Calculations on cubic RbW3 (space group Fm-3m, #225) with DFT-PBEsol yield a VRH shear modulus G of 49.16 GPa, a polycrystalline Young's modulus (Hill) of 134.5 GPa, a highest Γ-point phonon frequency of the simulation cell of 161.0 cm-1, a ν_VRH of 0.368, a longitudinal wave velocity of the polycrystalline aggregate of 3.977 km s⁻¹ and a transverse wave speed c_T in a polycrystalline solid of 1.818 km s⁻¹. With DFT-PBE, we obtain for orthorhombic gallium (Ga) (space group Cmce, #64) (+0.5% uniaxial deformation along [100]) a computed bandgap energy of 0.00 eV. When unstrained Ga (Cmce) is measured, the band gap is 0 eV (a metal, no gap). Calculations on tetragonal rutile tin dioxide (-2.4% isotropic strain within the (001) plane) with PBE+rVV10L yield a computed bandgap energy of 1.14 eV. As measured, unstrained SnO2 (rutile, P42/mnm) has a band gap of 3.8 eV (powder, UV-vis-NIR diffuse reflectance). With SevenNet-l3i5 (machine-learned potential), we obtain for hexagonal niobium nitride (NbN) (space group P63mc, #186) an energy relative to the P63/mmc phase of 337.8 meV atom⁻¹.